First-principles data

CoRuZnB2 (Amm2) was studied in r²SCAN+rVV10, where its formation energy equals -0.18 eV atom⁻¹.
Within anisotropic Eliashberg theory in r²SCAN, Hg3Tl (Pm-3m) is found to have a superconducting transition temperature from anisotropic Eliashberg theory with the r2SCAN functional of 3.1 K.
Experiment gives BaFe2Se4 (I4/m) an ordered moment of 2.09 μB (for Fe, 2 K, neutron powder diffraction). BaFe2Se4 (I4/m) was studied in r2SCAN, where its maximum local magnetic moment equals 3.27 Bohr magnetons and its volume magnetization μ_0M equals 0.00 T.
TlRhO3 (R3c) was studied in r2SCAN, where its calculated E_g equals 0.14 eV.
Within r2SCAN, MgZnGa (Pnma) is found to have a hyperbolic bandwidth of 0.00 eV, a C* of 4, a L* of 86, a redness (a*) of -2, a CIELAB b* of -3 and a lowest principal plasma energy of 4.52 eV.
La3ScSb2 (P-4m2) was studied in r2SCAN (remark: the magnetic order is undecided), where its net magnetization equals 0.13 μ_B/atom.
LaThN2Cl (P3m1) (temperature: 300) was studied in Boltzmann equation in PET-MAD, on a structure that the potential relaxed and DFT didn't, where its coherence (tunnelling) conductivity normalised to total κ_L at 300 K (BTE, MLIP force constants) equals 1 %, its proportion of heat-carrying phonon scattering due to 4-phonon interactions at 300 K (Peierls-Boltzmann equation, machine-learning force field) equals 7 % and its κ-weighted median phonon MFP (MLIP, BTE, 300 K) equals 32.9 nm.
Pt5InP (P4/mmm) was studied in PBEsol, where its λ × mean-squared phonon energy equals 44 meV² and its ω_ln equals 11.5 meV.
RaSr3 (Pm-3m) was studied in anisotropic Eliashberg theory in r²SCAN, where its superconducting transition temperature from anisotropic Eliashberg theory with the r2SCAN functional equals 0.0 K.
PtO2 (C2/m) (temperature: 300) was studied in r2SCAN, where its κ_L along the highest-κ direction at 300 K (r2SCAN, BTE) equals 145.48 W m⁻¹ K⁻¹, its smallest eigenvalue of the κ_L tensor at 300 K (r2SCAN-BTE) equals 23.28 W m⁻¹ K⁻¹, its κ_L anisotropy (max/min) at 300 K from the r²SCAN phonon BTE equals 6.25, its isotopically pure average lattice thermal conductivity at 300 K (r2SCAN, BTE) equals 70.76 W m⁻¹ K⁻¹, its average frequency-normalised phonon linewidth at 300 K (Boltzmann transport, r2SCAN) equals 0.5 % and its relative coherence contribution to the lattice thermal conductivity at 300 K (BTE, r2SCAN) equals 0.0 %.
Experimentally, PbHfO3 (perovskite, Pbam) has a band gap of 3.4 eV (optical measurement). cubic lead hafnate (Pm-3m) was studied in HSE06, where its calculated E_g equals 3.50 eV.
Within r2SCAN, MgNiO3 (R-3) is found to have a static dielectric constant ε_0 of 11.3.
Within r²SCAN+D4, alpha-titanium nitride bromide is found to have a formation energy of -1.65 eV atom⁻¹.
Within r2SCAN, Sr2RhTaO6 (I4/m) is found to have a crystallographic density D_x of 7.37 g/cc, an energy above the convex hull of competing phases of -32 meV/atom and a cohesive energy (E_coh) of 6.15 eV atom⁻¹.
laitakarite (Bi4Se3) was studied in r²SCAN+rVV10, where its net magnetization equals 0.00 μ_B/atom.
KNa2Cu3Bi2 (R-3m) was studied in r2SCAN, where its formation energy equals -0.19 eV atom⁻¹.
Within HSE06, Sr2HgWO6 (Fm-3m) is found to have a calculated smallest valence-to-conduction band separation at the same k-point of 4.08 eV, a crystallographic density D_x of 7.55 g/cc and an energy above the convex hull of competing phases of 206 meV/atom.
ordered PtSe0.5S1.5 (R-3m) was studied in r²SCAN+rVV10, where its formation energy equals -0.43 eV atom⁻¹.
ScGa(CN2)3 (P-6c2) was studied in r2SCAN, where its net magnetization equals 0.00 μ_B/atom.
When ZnRh2O4 (Fd-3m) is measured, the optical gap is 2.1 eV (absorption onset, p-type). Within HSE06, zinc rhodium oxide spinel is found to have a calculated E_g of 2.90 eV.
aluminum oxyiodide (Pmmn) was studied in r²SCAN, averaged at 300 K, where its ⟨m_h*⟩ equals 0.63 m_e.
Within r2SCAN, LiMoIr6 (P-6m2) is found to have a net magnetization of 0.00 μ_B/atom.
LiSrBi2Br (P4/nmm) was studied in r²SCAN+rVV10, where its net magnetization equals 0.00 μ_B/atom.
Sr2MgIrO6 (Fm-3m) was studied in r2SCAN, where its mean atomic volume equals 12.3 Å³ per atom.